First-principles data

Q: What does rev-vdW-DF2 give for monoclinic TaSn2PtS8 in No. 10 (-1% biaxial strain parallel to (001))?
A: The average volume per atom is 21.1 Å³/atom.

Q: What does r²SCAN+rVV10 give for tetragonal ThFe2Si2 in No. 139 (uniaxial strain ∥ [100]: -1.2%)?
A: The D(E) averaged from about 0.2 eV below to about 0.2 eV above EF is 0.602 states/eV per atom.

Q: What does r²SCAN+D4 give for trigonal Lu2O2S in No. 164?
A: The average volume per atom is 15.4 Å³/atom.

Task: estimate the vdW-DF-cx result for rhombohedral MgInGaSiO6 in No. 146.
Answer: calculated energy band gap 3.01 eV

Task: estimate the LDA result for rhombohedral CoPd in No. 166 (at a pressure of 10 GPa).
Answer: net magnetization 1.03 μB/atom
When CoPd (alloy, Fm-3m) at ambient pressure is measured, the saturation moment per atom is 1.165 μB (magnetic induction).

Q: What does HSEsol give for C40 TiSi2 in P6222 (+1% uniaxial strain along [1-100])?
A: The average volume per atom is 13.7 Å³/atom.
When unstrained TiSi2 (Fddd) is measured, the volume is 14.14 Å³/atom (diffraction).

Q: What does r²SCAN give for tetragonal LiTiPtGa in No. 131?
A: The D(E) averaged from about 0.4 eV below to about 0.4 eV above EF is 0.458 states/eV per atom and the ΔE relative to the F-43m configuration is 206.4 meV per atom.

Task: estimate the vdW-DF-C09 result for MgZn4STe4 in I-4m2.
Answer: calculated energy band gap 1.35 eV